## Ga2O4Zn spinel(100) slab
r²SCAN results
ionization energy: 6.34 eV

## rhombohedral Pd23Sb12SnTe12 [R3]
r²SCAN results
density: 8.90 g/cm³
energy above competing phases: 39 meV/atom
cohesive energy: 3.60 eV/atom
states at Fermi level: 0.42 per eV per atom

## trigonal C3TiZr2 [P-3m1]
r²SCAN results
density: 6.09 g/cm³
energy above competing phases: 56 meV/atom
cohesive energy: 7.42 eV/atom
states at Fermi level: 0.13 per eV per atom

## orthorhombic Al2Se2SrTe2(011) slab [Cccm]
the study of adsorption in HSE06 (starting from r²SCAN+rVV10's structures) results
adsorption energy of O by HSE06: 0.78 eV
adsorption energy of S by HSE06: -0.04 eV
adsorption energy of O less that of S by HSE06: 0.82 eV

## monoclinic As3Be2PSn2 [C2]
r²SCAN results
formation energy: -0.26 eV per atom

## monoclinic Cu8GaIn7S8Se8 [C2]
HSEsol results
calculated band gap: 1.12 eV

## orthorhombic Al2Ca3Si2 [Immm]
r²SCAN results
volume: 24.5 Å³ per atom
measured: volume 23.85 Å³/atom (diffraction)

## hexagonal In3Sc10Te3(0001) slab [P-62m]
r²SCAN+rVV10 results
surface energy: 0.97 J/m²

## tetragonal CdS5Zn4 [I-4], start: r²SCAN
GW (G0W0 from r²SCAN) results
calculated band gap: 3.33 eV
measured: CdS5Zn4 (alloy, F-43m): band gap 3.25 eV (film, 190 nm, optical absorption)

## tetragonal BeSe4Zn3 [I-42m]
r²SCAN with spin-orbit coupling results
linear coefficient of the conduction edge's spin splitting in r2SCAN: 0.01 eV Å
share of Rashba's pattern in the conduction edge's spins in r2SCAN: 0.00 %
valley splitting of the valence edge in r2SCAN: 0.000 meV

## Ti3C2Sb [P63/mmc]
r²SCAN results
surface energy of the lowest termination of the easiest face: 0.08 J/m²
work function of the lowest termination of the easiest face: 4.68 eV

## trigonal Ba3N8O6P6 [P-3]
HSE results
least vertical distance from the electrons' band to the next, near its edge, in HSE06, up to 5 eV: 0.23 eV

## trigonal Hf5N6Zr [P3m1]
r²SCAN results
bulk modulus: 273 GPa

## Sr16V7WO32 [P4/mmm]
r²SCAN+U results
formation energy: -3.00 eV per atom

## tetragonal Al2LaRh2(112) slab [P4/nmm]
the study of adsorption in HSE06 (starting from r²SCAN's structures) results
adsorption energy of H by HSE06: -0.94 eV
adsorption energy of S by HSE06: -2.157 eV
adsorption energy of H less that of S by HSE06: 1.22 eV

## PtAg5 [C2/m]
r²SCAN results
mean surface energy of the equilibrium shape: 1.06 J/m²
share of the equilibrium shape on its main form of face: 30 %
flatness of the equilibrium shape: 1.02
elongation of the equilibrium shape: 1.02
sphericity of the equilibrium shape: 0.93
formation energy of a 5 nm particle: 0.122 eV per atom